* chalcopyrite cadmium germanium arsenide, at 2 gigapascals: HSE06 calculated smallest valence-to-conduction band gap at the same k-point 0.663 eV [experiment: CdGeAs2 (chalcopyrite, I-42d) at ambient pressure: band gap 0.53 eV (298 K)]
* SnPt4S10 (space group C2/m): r²SCAN+D3(BJ) calculated smallest valence-to-conduction band gap at the same k-point 1.261 eV
* rhombohedral TaAuBr$_{6}$ (space group R-3), at 8 gigapascals: HSE06 calculated smallest valence-to-conduction band gap at the same k-point 1.530 eV
* rhombohedral In$_{2}$KCsF$_{6}$ (space group R3), biaxially strained by +2.4% in the (10-10) plane, cell otherwise fixed: HSE06 calculated smallest valence-to-conduction band gap at the same k-point 4.563 eV
* trigonal zinc sulfide (ZnS) (space group P3m1), at 4 gigapascals: PBEsol calculated smallest valence-to-conduction band gap at the same k-point 2.289 eV [experiment: ZnS (zinc blende, F-43m) at ambient pressure: band gap 3.7 eV]
* monoclinic C$_{4}$Br$_{6}$ (space group C2/m): HSE06+D3(BJ) calculated smallest valence-to-conduction band gap at the same k-point 4.536 eV, harmonic mean of the directional hole effective masses 1.530 m₀
* monoclinic manganese phosphorus trisulfide (MnPS$_{3}$) (space group C2/m): HSE06 calculated smallest valence-to-conduction band gap at the same k-point 3.069 eV, largest local spin magnetic moment μ$_{spin}$ 4.461 μ_B [experiment: band gap 3.0 eV, ordered moment 4.43 μB (monoclinic layered, antiferromagnetic, for Mn, neutron powder diffraction)]
* Cu2ZnGeSe4 (space group Pmn21), on the lattice of Cu2ZnSiSe4: SOGGA11-X calculated smallest valence-to-conduction band gap at the same k-point 2.920 eV, median photon energy of the optical transitions 7.644 eV [experiment: unstrained Cu2ZnGeSe4 (I-4): band gap 1.38 eV (powder, diffuse reflectance)]